First-principles data

Al2NiRu in No. 123 | DFT-r2SCAN | average volume per atom 13 Å³/atom
ordered Hf0.5Zr0.5Mo2 in No. 216, -3% uniaxial strain parallel to [001] | CHGNet 0.3.0 (machine-learned potential) | elastic strain energy 2.157 meV/atom | stress along the uniaxial loading direction (positive for tension) -1.255 GPa
Li2ZrTeO6 in R3, +1.6% biaxial strain in the (0001) plane | LDA+SOC | average volume per atom 11 Å³/atom; vs experiment: unstrained Li2ZrTeO6 (R3): volume 10.69 Å³/atom (diffraction)
PbAl2ZrO6 in P4/mmm | SevenNet-0+D3(BJ) (machine-learned potential) | bulk modulus 210 GPa
VSe2, 2D sheet | DFT-HSE06 | E_vac − E_VBM 6.2 eV
Cs2PbSe3 in C2/m, at 6 GPa | DFT-PBEsol | average volume per atom 30 Å³/atom
ordered NiGe0.25Si0.75 in No. 4 | DFT-PBEsol | average volume per atom 12 Å³/atom
Au2Cl3 in R-3c | MACE-MPA-0 (machine-learned potential) | E_f -0.1 eV atom⁻¹
ordered Ge0.25Si0.75 in No. 12, +0.75% uniaxial strain parallel to [100] | Tersoff (force field) | elastic strain energy 0.584 meV/atom | stress along the uniaxial loading direction (positive for tension) 1.201 GPa
ZnAuNaO2 in No. 107, under 7.5 GPa | DFT-PBE | electronic density of states near the Fermi level (within about 0.2 eV) 0.136 states/eV per atom
SnO2 in No. 152 | PET-OMAD-S (machine-learned potential) | average volume per atom 16 Å³/atom; vs experiment: SnO2 (P42/mnm): volume 11.92 Å³/atom (diffraction)
AlTaZrC in No. 187 | DFT-PBE | electronic density of states near the Fermi level (within about 0.4 eV) 0.342 states/eV per atom
Al3In2NAs4 in No. 8 | MACE-MPA-0 (machine-learned potential) | lowest ω_opt(Γ) (< 0 if imaginary) 56.72 cm^-1
WSbI in P-6m2, at 1.5 GPa | DFT (LDA) | calculated energy gap 0.0 eV
PbLiP in No. 131 | PET-MAD-S 1.6 (machine-learned potential) | E_f -0.2 eV atom⁻¹
HfSn2S6 in No. 164, -3% (0001) biaxial strain | r²SCAN+D3(BJ) | average volume per atom 22 Å³/atom